First-principles data

When K₂BaMnV₂O₈ in #164 (+2% biaxial strain in the (11-20) plane) is calculated with PBEsol, the cell volume per atom is 14.8 Å3/atom. In experiments on unstrained K2BaMnV2O8 (P-3m1), the volume is 15.02 Å³/atom (293 K, diffraction).

When Mg2CuGaSe4 in I-4 is calculated with HSE06, the cell volume per atom is 24.2 Å3/atom.

When Ge₈SiC₇ in #156 (at 1.5 GPa) is calculated with rev-vdW-DF2, the cell volume per atom is 13.4 Å3/atom.

When SrPbHf2O6 in Imm2 is calculated with PBEsol, the cell volume per atom is 13.6 Å3/atom.

We ran r2SCAN+D3(BJ) on C₁₃H₆Cl₂N₃O₂ in #14 and found that its cell volume per atom is 11.8 Å3/atom. When it is measured, the volume is 12.42 Å³/atom (293 K, diffraction).

When CaTiO₃ (calcium titanate) in #99 is calculated with rev-vdW-DF2, the cell volume per atom is 11.8 Å3/atom. As measured, CaTiO3 (Pnma) has a volume of 11.18 Å³/atom (298 K, diffraction).

We ran PBEsol on ZrSi₂ (zirconium disilicide) in #180 and found that its cell volume per atom is 16.3 Å3/atom. When ZrSi2 (Cmcm) is measured, the volume is 16.79 Å³/atom (diffraction).

When BaZrGeO₅ in #15 is calculated with PBEsol, the cell volume per atom is 14.9 Å3/atom.